triclinic Ni3Mn2V(PO4)6 (space group P1, no. 1) by r2SCAN+U -> formation energy per atom -2.09 eV per atom
orthorhombic Y4C2Bi (space group Cmcm, no. 63) by DFT-r2SCAN -> formation energy per atom -0.63 eV per atom
orthorhombic Sc3PN (space group Cmcm, no. 63) by DFT-r2SCAN -> formation energy per atom -1.55 eV per atom
thiospinel FeCr2S4 by DFT-r2SCAN -> formation energy per atom -0.94 eV per atom [experiment: formation enthalpy -0.7231 eV/atom (powder, 298.15 K, solid-state galvanic cell EMF)]
monoclinic Ba6RhP2 (space group C2/m, no. 12) by r2SCAN+rVV10 -> formation energy per atom -0.75 eV per atom
AlTi4N3 MAX phase by r2SCANh -> formation energy per atom -1.64 eV per atom
cubic Fr2CoCl6 (space group Fm-3m, no. 225) by r2SCAN+U+rVV10 -> formation energy per atom -1.35 eV per atom
tenorite (CuO) by PBE0 -> formation energy per atom -0.72 eV per atom [experiment: formation enthalpy -156.1 kJ/mol (from enthalpy of combustion of the metal)]
CeSm5N6 (space group C2/m) by DFT-r2SCAN -> formation energy per atom -1.75 eV per atom
KNaBiCl6 (space group P312) by r2SCAN+rVV10 -> formation energy per atom -1.51 eV per atom
hexagonal PtPb by PBE0 -> formation energy per atom -0.36 eV per atom [experiment: formation enthalpy -69.39 kJ/mol (high-temperature direct synthesis calorimetry)]
cubic TiH2 by r2SCAN0 -> formation energy per atom -0.53 eV per atom [experiment: formation enthalpy -144.4 kJ/mol (powder, experimental value quoted from a compilation)]
rhombohedral FrPoF6 (space group R-3m, no. 166) by DFT-r2SCAN -> formation energy per atom -2.33 eV per atom
orthorhombic Mn2ZnGa (space group Pmmn, no. 59) by DFT-r2SCAN -> formation energy per atom -0.17 eV per atom
B2 TiRu by r2SCAN0 -> formation energy per atom -1.09 eV per atom [experiment: formation enthalpy -154 kJ/mol (calorimetry)]
monoclinic La6PtCl11 (space group C2/m, no. 12) by r2SCAN+rVV10 -> formation energy per atom -2.52 eV per atom
tetragonal LaSbSe (space group P4/nmm, no. 129) by r2SCAN+rVV10 -> formation energy per atom -1.76 eV per atom
SnSb3(PO4)4 (space group Pm) by DFT-r2SCAN -> formation energy per atom -2.00 eV per atom
URuSi (space group Pnma) by DFT-r2SCAN -> formation energy per atom -0.67 eV per atom
C15 HfV2 by r2SCAN0 -> formation energy per atom -0.27 eV per atom
tetragonal Ca4AgZn2 (space group I4/mmm, no. 139) by DFT-r2SCAN -> formation energy per atom -0.16 eV per atom
CrAsF (space group C2/m) by r2SCAN+rVV10 -> formation energy per atom -1.31 eV per atom
RuIn3 (space group P42/mnm) by MS2 -> formation energy per atom -0.18 eV per atom
isoferroplatinum (FePt3) by PBE0 -> formation energy per atom -0.46 eV per atom [experiment: formation enthalpy -82.6 kJ/mol]